First-principles data

We ran MACE-MPA-0 (machine-learned potential) on PtCu3 [P-6m2] and found that its formation energy is -0.06 eV per atom. In the lab, PtCu3 (Pm-3m) shows a formation enthalpy of -43.2 kJ/mol.
When ScAg2 [I4/mmm] is calculated with PBE, the density of states within about 0.2 eV of the Fermi level is 0.425 states/eV per atom and the mean Fermi velocity is 4.954 10⁵ m/s.
We ran PET-OMat-S+D3(BJ) (machine-learned potential) on rhombohedral ordered AlP0.5As0.5 [R3m] ((0001)-plane biaxial strain: +2.4%) and found that its energy relative to the unstrained cell is 13.09 meV/atom and its mean in-plane stress, positive in tension is 3.935 GPa.
We ran HSE06@PBE on monoclinic GeSi11 [Cm] ((001) in-plane biaxial strain of +3.6%, no out-of-plane cell relaxation) and found that its calculated smallest direct gap is 1.413 eV.
When TaW2Mo3 [Pm] is calculated with PET-MAD-S 1.6 (machine-learned potential), the volume is 16.2 Å³ per atom.
When trigonal ordered Mg0.5Zn0.5Se [P3m1] is calculated with PBEsol, the elastic constant C13 is 36.61 GPa, the elastic constant C33 is 97.11 GPa, the elastic constant C44 is 15.03 GPa, the Poisson's ratio (Hill average) is 0.344, the longitudinal speed of sound in a polycrystal is 4.358 km/s and the transverse speed of sound in a polycrystal is 2.125 km/s.
When InCl3 [P-3m1] (at 12 GPa) is calculated with PBEsol, the lattice constant a is 4.369 Å, the lattice constant c is 4.946 Å, the density is 4.492 g/cm³, the mean distance to the nearest neighbour is 2.556 Å and the mean distance from the Cl site to its first shell of neighbours is 2.839 Å. Experimentally, InCl3 (C2/m) at ambient pressure has a density of 3.46 g/cm³ (298 K).
We ran SCAN on rhombohedral ordered Sn0.75Si0.25O2 [R-3] and found that its volume is 10.0 Å³ per atom.
We ran SevenNet-0 (machine-learned potential) on rhombohedral HgCdSTe [R3m] and found that its shear modulus (Hill average) is 9.16 GPa, its Young's modulus (Hill average) is 25.40 GPa, its elastic constant C11 is 49.07 GPa, its elastic constant C12 is 29.33 GPa, its elastic constant C13 is 29.74 GPa and its elastic constant C33 is 63.47 GPa.
We ran MACE-MPA-0+D3(BJ) (machine-learned potential) on HgTe [F-43m] and found that its volume is 35.4 Å³ per atom. In the lab, it shows a volume of 33.50 Å³/atom (diffraction).
We ran PBE+D3(BJ) on WSeTe [P-6m2] and found that its lattice constant a is 3.385 Å, its lattice constant c is 13.28 Å, its density is 9.840 g/cm³ and its mean distance to the nearest neighbour is 2.633 Å.
When MoTiN2 [P-6m2] is calculated with PBEsol, the lowest optical phonon at the zone centre (negative if imaginary) is 180.6 cm⁻¹.
We ran r2SCAN on trigonal ordered ZnS0.5Se0.5 [P3m1] and found that its volume is 21.1 Å³ per atom.
When tetragonal ordered InP0.5Sb0.5 [P-4m2] is calculated with PBE, the lowest optical phonon at the zone centre (negative if imaginary) is 48.91 cm⁻¹.
When monoclinic Si4GeC2Sn [Pm] (Pm-type order, 71% pairs of dissimilar atoms) is calculated with PBEsol, the volume is 16.2 Å³ per atom.
We ran PBE on hexagonal NiCu [P-6m2] and found that its mean Fermi velocity is 3.303 10⁵ m/s.
When monoclinic LiAsSe2 [C2/m] (starting from the C2/m structure) is calculated with GW (G₀W₀@PBEsol) (remark: doubtful: the step to a band edge, which was taken from another method's bands, may not hold here), the calculated band gap is 0.18 eV. When LiAsSe2 (Cc) is measured, the optical gap is 1.06 eV (at an unstated temperature).
We ran SevenNet-0 (machine-learned potential) on tetragonal HfSi4Ge5 [I-4m2] and found that its formation energy is 0.13 eV per atom.
We ran PET-MAD-S 1.6 (machine-learned potential) on tetragonal RuPdZnPb [P4mm] (remark: without LO-TO splitting) and found that its highest zone-center phonon frequency is 186 cm⁻¹.
When NiAs-type SnCu [P63/mmc] (-3% uniaxial strain along [0001]) is calculated with PET-OMat-S (machine-learned potential) (remark: without LO-TO splitting), the highest zone-center phonon frequency is 244 cm⁻¹.
We ran PBE on a 2D sheet of MoSeTe (uniaxially strained in-plane by +1.5%, normal to a shortest lattice vector, remaining dimensions unchanged) and found that its energy relative to the unstrained cell is 2.065 meV/atom and its uniaxial stress, positive in tension is 1.362 N/m.
We ran PBE on monoclinic ordered Hf0.5Ti0.5Si [P2_1/m] (under uniaxial strain of -1.6% in the [100] direction) and found that its volume is 16.0 Å³ per atom.
When orthorhombic Sn15C [Amm2] is calculated with SCAN, the density of states within about 0.4 eV of the Fermi level is 0.187 states/eV per atom.
When monoclinic Sr2RuSnO6 [C2/m] is calculated with MACE-MPA-0 (machine-learned potential), the volume is 13.3 Å³ per atom.
We ran GW (G₀W₀@PBE) on zinc blende AlAs ((111)-plane biaxial strain: +2%) and found that its calculated smallest direct gap is 2.291 eV. In the lab, unstrained AlAs (zinc blende, F-43m) shows a smallest direct gap of 2.9 eV (photoresponse of surface barrier contact).
When La2Cu9Ni3As7 [P-6] is calculated with PBE, the volume is 15.9 Å³ per atom.
We ran GLLB-SC on hexagonal Li3P [P6/mmm] and found that its calculated band gap is 2.47 eV.
When Ru4CoNiAl6 [Cmmm] (+2% biaxial strain in the (001) plane) is calculated with r2SCAN, the net magnetic moment is 0.05 μB per atom.
We ran r2SCAN on CaIrO3-type NaMgF3 (input structure: Cmcm, No. 63) and found that its formation energy is -3.48 eV per atom. In experiments on NaMgF3 (Pnma), the formation enthalpy is -1716 kJ/mol (298 K).
When rhombohedral Al4PAsSb2 [R3m] is calculated with SevenNet-l3i5 (machine-learned potential) (remark: without LO-TO splitting), the highest zone-center phonon frequency is 404 cm⁻¹.
We ran PBE on cubic InScO3 [Pm-3m] and found that its formation energy is -1.78 eV per atom.
We ran GFN1-xTB (tight binding) on trigonal InGa5As6 [P3m1] (ε = -3% along [0001], all other strain components zero) (remark: without LO-TO splitting) and found that its highest zone-center phonon frequency is 277 cm⁻¹.